First-principles data

1. AgF2 in I4/mcm, (100) surface, 8.3 Å film: r²SCAN ionization potential 7.58 eV
2. orthorhombic AgPSe in Pnma, (100) face, d_slab = 6.1 Å: HISS+SOC ionization potential 4.91 eV
3. Cs5HF4 in I4/m, (110) surface, 13.4 Å film: PBEsol+D3(BJ) ionization potential 2.93 eV
4. rhombohedral CsInBr3 in R-3, (10-10) face, d_slab = 4.7 Å: PBEsol ionization potential 5.37 eV
5. BaMnP2Se8 in P-3, (11-20) surface, 9.1 Å film: WC ionization potential 5.24 eV
6. MgCd4Se2Te3 in Cm, (010) surface, 8.9 Å film: HISS ionization potential 6.37 eV
7. Cd5SeTe4 in Imm2, (010) surface, 11.3 Å film: HSE06 ionization potential 5.78 eV
8. tetragonal KMoPO5Cl in P4/nmm, (100) face, d_slab = 9.7 Å: HSE06 ionization potential 6.48 eV
9. rhombohedral zirconium diselenide in R-3m, sheet, 4-layer-thick film: TASK ionization potential 6.05 eV [lab value: ZrSe2 (P-3m1): ionisation energy 6.12 eV (single crystal, (001) face, photoemission)]
10. MgPb2Se3 in P-3m1, (10-10) surface, 10.8 Å film: HSE12 ionization potential 4.90 eV
11. CaBi2S4, neutral Bi monovacancy in a sheet, 28-atom simulation cell: r²SCAN (remark: doubtful) ionization potential 6.11 eV
12. rhombohedral Ga2SnI6 in R3, sheet, 1 ML: rVV10 ionization potential 6.13 eV
13. tetragonal Mg2CdZnO4 in I-42m, (100) face, d_slab = 9.4 Å: vdW-DF2 ionization potential 6.56 eV
14. RbCrSe2 in R3m, (11-20) surface, 7.6 Å film: SCAN+rVV10 ionization potential 3.64 eV
15. hexagonal SnZnTe2 in P6_3mc, sheet, 1 ML: r2SCAN+D3(BJ) (remark: doubtful) ionization potential 5.89 eV
16. monoclinic Bi2Sb2STe5 in Cm, sheet, 1 ML: r2SCAN+D3(BJ) ionization potential 5.22 eV